{"compound": "orthorhombic YAu", "space_group": "Cmcm, #63", "system": "keeping the YPd lattice", "method": "GGA-PBEsol", "electronic DOS in a window of about ±0.2 eV centered on the Fermi energy [states/eV per atom]": 0.649, "mean Fermi speed [10⁵ m/s]": 4.068}
{"compound": "InGaN2", "space_group": "I-42d", "system": "+1% biaxial strain in the (001) plane", "method": "HSE", "calculated band gap [eV]": 1.41, "experiment": "In0.5Ga0.5N (alloy, wurtzite, P63mc): band gap 1.75 eV (film, 295 K, optical absorption)"}
{"compound": "tetragonal ZrAgSn", "space_group": "I4mm, #107", "method": "LDA", "electronic DOS in a window of about ±0.2 eV centered on the Fermi energy [states/eV per atom]": 0.610, "mean Fermi speed [10⁵ m/s]": 4.444}
{"compound": "hexagonal BaRuFeS6", "space_group": "P-6m2, #187", "method": "rMS-RPBEl", "E_f [eV/atom]": -0.46}
{"compound": "rock salt scandium monoselenide", "space_group": "Fm-3m, #225", "system": "ε_biax = -0.75% in the (110) plane", "method": "HSE", "remark": "without LO-TO splitting", "highest Γ-point phonon frequency [cm-1]": 259}
{"compound": "PdPt2Bi2", "space_group": "R-3m", "system": "-2% biaxial strain in the (0001) plane", "method": "r2SCAN+SOC", "atomic volume [Å3/atom]": 21.0}
{"compound": "Sc4InN2S", "space_group": "P-6m2", "system": "on the lattice of Sc4InC2S", "method": "GGA-PBEsol", "remark": "doubtful", "bulk resistivity at room temperature [uOhm cm]": 31.6}
{"compound": "cubic Rh2CuPb", "space_group": "Fm-3m, #225", "method": "HSEsol+SOC", "electronic DOS in a window of about ±0.2 eV centered on the Fermi energy [states/eV per atom]": 0.291, "mean Fermi speed [10⁵ m/s]": 6.690}